First-principles data

Formula & Symmetry & Case & Method & Remark & Volume [Å³ per atom] & observed \\
\hline
tetragonal Fe-Ir-Ni compound Fe₂IrNi₅ & I4/mmm & at a pressure of 16 GPa & PBE & - & 11 & - \\
rhombohedral ordered Ge₀.₅Sn₂.₅N₄ & R3̄m & - & PBEsol & - & 13 & - \\
rhombohedral Al₂S₃ (aluminium sulphide) & R3̄c & - & CHGNet 0.3.0 (machine-learned potential) & - & 17 & - \\
monoclinic MoWSSe₃ & Cm & - & PET-OMat-S+D3(BJ) (machine-learned potential) & - & 19 & - \\
monoclinic TiZr₂GeO₈ & Cm & - & SevenNet-0 (machine-learned potential) & - & 14 & - \\
α-titanium & - & - & PET-OMAD-S (machine-learned potential) & - & 17 & volume = 17.66 Å³/atom (diffraction) \\
rhombohedral Zr₃Si₃N₈ & R3̄m & - & PBEsol & - & 11 & - \\
In4Ga3P2As5 & R3m & - & PBE & - & 26 & - \\
monoclinic zinc titanium tungsten oxide (ZnTiWO₆) & Cm & - & LDA & - & 11 & - \\
cubic In₄Sb₃N & P4̄3m & - & AM05 & - & 30 & - \\
monoclinic Cu₂P₂S₇ & C2/m & - & MACE-MPA-0 (machine-learned potential) & doubtful: it relaxed to a cell whose proportions differ from the given one's by over 8% & 22 & - \\
MgO & P4/mmm & - & rev-vdW-DF2 & - & 16 & MgO (Fm-3m): volume = 9.34 Å³/atom (diffraction) \\
rhombohedral MoSTe & R3m & - & PET-OMAD-S+D3(BJ) (machine-learned potential) & - & 19 & - \\
tetragonal SnCdSSe & P4/mmm & at a pressure of 1 GPa & PBE & - & 24 & - \\
tetragonal sodium magnesium fluoride (Na₂MgF₄) & I4/mmm & - & PBEsol & - & 13 & - \\
PbSrHfNbO6 & F-43m & - & MACE-MPA-0 (machine-learned potential) & - & 14 & - \\